Simulation summary

Crystal, Symmetry, Case, Method, Remark, Volume [Å³ per atom], experiment
NiPd3Mn4, P4/mmm, -, DFT (PBEsol), -, 14, -
PbGaFe, F-43m, -, vdW-DF-cx, not the ground state, 20, -
DyVO4, I41/amd, -, DFT (PBEsol), -, 13, volume = 13.42 Å³/atom (diffraction)
Pb5SnS5Se, P3m1, +3.6% biaxial strain in the (0001) plane, DFT (PBEsol), -, 27, -
Mg2SnTe3, P-3m1, -, rev-vdW-DF2, -, 29, -
LaFeCo2, R-3m, -, DFT (PBEsol), -, 17, -
ordered AgCd0.5Zn1.5Al0.5Ga0.5S4, P1, -, DFT (PBEsol), -, 21, -
HfYAs, P4/nmm, -, optB88-vdW, -, 22, -
NbCo2Si3, P-4m2, -, HSE06 hybrid DFT, -, 14, -
Al2CoRu, Fm-3m, -, r2SCAN meta-GGA, -, 12, -
CuPdV2, P4/mmm, -, SG4, -, 13, -
rock salt quicklime, Fm-3m, biaxially strained by -2% in the (111) plane, AM05, -, 13, "unstrained CaO (Fm-3m): volume = 13.97 Å³/atom (293 K, diffraction)"
Al3In4As2Sb5, R3m, uniaxial strain ∥ [0001]: +3%, MACE-MPA-0 (machine-learned potential), -, 32, -
CrTi4, I4/m, -, CHGNet 0.3.0 (machine-learned potential), -, 16, -
Nb2CuS5O, P1, uniaxial strain ∥ [010]: +4.5%, DFT (PBEsol), -, 21, -
InNa5O4, P2/m, -, r2SCAN meta-GGA, -, 13, -
YAcK2Se4, P2/m, -, r2SCAN+SOC, -, 32, -
AgIn, P63/mmc, -, DFT (PBEsol), -, 22, -
palladium ditelluride, Pnnm, -, r2SCAN meta-GGA, -, 26, "PdTe2 (P-3m1): volume = 23.90 Å³/atom (113 K, diffraction)"
Al5Cu, P-62m, -, r2SCAN meta-GGA, -, 15, -
ordered Hg0.25Zn0.75Se0.5Te0.5, P3m1, uniaxial strain ∥ [11-20]: +3%, DFT (PBEsol), -, 27, -
RuAsSe, P21/c, -, r2SCAN meta-GGA, -, 18, -
Sn2Cu2Ca, C2/m, -, OFR2, -, 21, -
nickel tungstate, P-1, -, HISS, not the ground state, 11, NiWO4 (P2/c): volume = 10.65 Å³/atom (diffraction)